Calculated properties

## cubic NbKO<sub>3</sub>
GW (G0W0@LDA) results
calculated minimum direct band gap: 3.331 eV

## Sn2SrCaHf4O12 (space group I4/mmm)
HSE06 results
calculated minimum direct band gap: 4.440 eV

## LiNbO3-type MgTiO3 (space group R3c)
SCAN results
calculated minimum direct band gap: 4.008 eV
measured: MgTiO3 (R-3): band gap 3.7 eV (298 K)

## GaN, (11-20) plane strained biaxially by +3.6%, remaining dimensions unchanged
HSE06@PBE results
calculated minimum direct band gap: 2.456 eV
measured: unstrained GaN (P63mc): band gap 3.3 eV (298 K)

## ZrNCl, nanosheet, uniaxial strain ε<sub>yy</sub> = +1.5%, y in-plane and ⊥ shortest lattice vector
GLLB-SC results
calculated minimum direct band gap: 3.698 eV

## BaNaAgSnSe4 (space group C2), at 2 GPa
PBEsol0 results
calculated minimum direct band gap: 2.635 eV

## ordered Si<sub>0.5</sub>Ge<sub>0.5</sub> (space group #156)
GW (G0W0@PBE) results
calculated minimum direct band gap: 1.106 eV

## ordered Li<sub>2</sub>Ge<sub>0.5</sub>Si<sub>0.5</sub>Te<sub>3</sub> (space group #8)
HSEsol results
calculated minimum direct band gap: 1.698 eV

## rock-salt SrTe (space group Fm-3m)
GW (G0W0@PBE) results
calculated minimum direct band gap: 3.542 eV
measured: smallest direct gap 3.6 eV (optical spectroscopy)

## monoclinic AlNbO4 (space group C2/m)
HSE06@PBE results
calculated minimum direct band gap: 5.857 eV

## HgCs<sub>2</sub>F<sub>4</sub> (space group #139), under 2 GPa pressure
HSE06@PBE results
calculated minimum direct band gap: 5.370 eV

## demicheleite-(I) (BiSI)
r²SCAN+D3(BJ) results
calculated minimum direct band gap: 2.128 eV
measured: smallest direct gap 1.63 eV (room-temperature photoluminescence peak)

## NaCl, +2% strain along the [001] axis, no transverse cell relaxation
HSE06@PBE results
calculated minimum direct band gap: 6.400 eV
measured: unstrained NaCl (rock-salt, Fm-3m): band gap 8.5 eV (approximate)

## ordered Mg<sub>0.25</sub>Cd<sub>0.75</sub>Te (space group #156), under uniaxial strain of +2% in the [11-20] direction
PBE+D3 results
calculated minimum direct band gap: 1.125 eV

## rock-salt ScN (space group Fm-3m), +1.5% biaxial strain in the (001) plane
B3LYP results
calculated minimum direct band gap: 2.437 eV
measured: unstrained ScN (rock-salt, Fm-3m): smallest direct gap 2.1 eV

## ordered Ge<sub>0.5</sub>Si<sub>0.5</sub>O<sub>2</sub> (space group #65)
GW (G0W0@PBEsol) results
calculated minimum direct band gap: 5.081 eV